Simulation summary

At the optB88-vdW level, ordered Zr0.75Ti0.25S2 in R-3m shows a volume of 22.5 Å³/atom. According to SCAN, Sc2PC in R-3m has a volume of 15.5 Å³/atom. At the DFT-HSE06 level, CaIrZn in Imma shows a volume of 18.1 Å³/atom. At the rVV10 level, PNO2F6 in C2/m (remark: doubtful: two programs disagree under rVV10) shows a volume of 11.9 Å³/atom. At the DFT-HSE06 level, ordered InP0.2Sb0.8 in R3m (under biaxial strain of +3% in the (0001) plane) shows a volume of 34.6 Å³/atom. At the PET-OMat-S (machine-learned potential) level, Hf2Si3C4Ge in R3m (at 6 GPa) shows a volume of 14.0 Å³/atom. According to PET-OMat-S (machine-learned potential), ordered PbGe0.5Sn0.5 in P3m1 has a volume of 36.7 Å³/atom. According to DFT-PBEsol, HfZr2SnO8 in P-42m has a volume of 11.1 Å³/atom. According to DFT (LDA), Hg2Br3I in Cm has a volume of 30.1 Å³/atom. At the DFT-HSE06 level, VMo3Cu4Al4 in I4mm (under 4 GPa pressure) shows a volume of 13.6 Å³/atom. At the DFT-PBEsol level, LaBiAl2O6 in R3 shows a volume of 10.8 Å³/atom. According to DFT-r2SCAN, Na2TiF6 in P-31m has a volume of 12.7 Å³/atom. In the lab, Na2TiF6 (P-3m1) shows a volume of 13.93 Å³/atom (diffraction). At the AM05 level, Zr4RuCu in Cmmm (under biaxial strain of +1% in the (100) plane) shows a volume of 18.8 Å³/atom. At the DFT-PBEsol level, La3YSe6 in P3m1 shows a volume of 28.0 Å³/atom. At the PET-OMAD-S (machine-learned potential) level, LiCuGa2Se4 in I-42m (+1% [100] uniaxial strain) shows a volume of 22.0 Å³/atom. At the GFN1-xTB (tight binding) level, ordered Al0.6Ga0.4P0.2As0.8 in Imm2 (under 2 GPa pressure) shows a volume of 21.7 Å³/atom. At the OFR2 level, CuCd2GaSe4 in I-4 shows a volume of 24.6 Å³/atom. At the DFT (LDA) level, BaSrZn2O4 in Pmn21 shows a volume of 13.9 Å³/atom. At the DFT-HSE06 level, hexagonal Al4SiC4 shows a volume of 11.2 Å³/atom. Measurements on it find a volume of 11.20 Å³/atom (298 K, diffraction). At the DFT (LDA) level, RbAu3Si in R3m (under biaxial strain of +0.5% in the (11-20) plane) shows a volume of 22.3 Å³/atom. According to DFT (LDA), HfMoS3Te in P3m1 (under biaxial strain of -0.8% in the (0001) plane) has a volume of 19.8 Å³/atom. At the DFT-r2SCAN level, TlScCl2F4 in C2/m shows a volume of 18.0 Å³/atom. According to HISS, CoCuSn2 in P-3m1 has a volume of 17.3 Å³/atom. At the DFT-PBEsol level, ordered TlCd0.5Zn0.5F3 in P4/mmm (under 6 GPa pressure) shows a volume of 14.5 Å³/atom.